Computed values

Compound  Space group  Case  Method  Remark  Result  lab value
HfSnO3  R-3c  non-spin-polarized  HSE06  -  mean atomic volume 13.7 Å³/atom  -
PrOs4B4  P4_2/n  -  r²SCAN  -  heat of formation -0.43 eV atom⁻¹  -
GaP (3 3 1)  -  -  r²SCAN  may be polar  surface energy γ 1.23 J m-2  GaP (zinc-blende, F-43m): surface energy = 1.9 J/m² ((110) face)
Tl4WO5  I4  -  DD-r2SCANH with spin-orbit coupling  -  excess of the smallest direct bandgap over the fundamental bandgap at the DD-r2SCANH level 0.25 eV  -
CoBO3  Pbca  -  r²SCAN  -  G-modulus 175 GPa; elastic modulus 433 GPa  -
Sc7ZrO4  P1  -  r²SCAN  -  G-modulus 64 GPa; elastic modulus 163 GPa  -
MnGeP2 chalcopyrite (1 1 0)  -  -  r²SCAN  -  E_vac − E_VBM 5.47 eV  -
SnTe  Pnma  -  r2SCAN+rVV10  -  mean atomic volume 32.2 Å³/atom  SnTe (Fm-3m): volume = 31.45 Å³/atom (diffraction)
Sc2TlC  R-3m  -  r²SCAN  -  bulk modulus 89 GPa  -
Sc4MgB4ON2  R-3m  non-spin-polarized  r²SCAN  -  heat of formation -1.60 eV atom⁻¹  -
Sc3ZnB4  P-6m2  -  r²SCAN  -  mean atomic volume 12.5 Å³/atom  -
Ag3TaS4  P-43m  -  r²SCAN  -  ρ 4.67 g/cm^3; energy relative to competing phases -20 meV per atom; cohesive energy Ec 4.12 eV atom⁻¹  -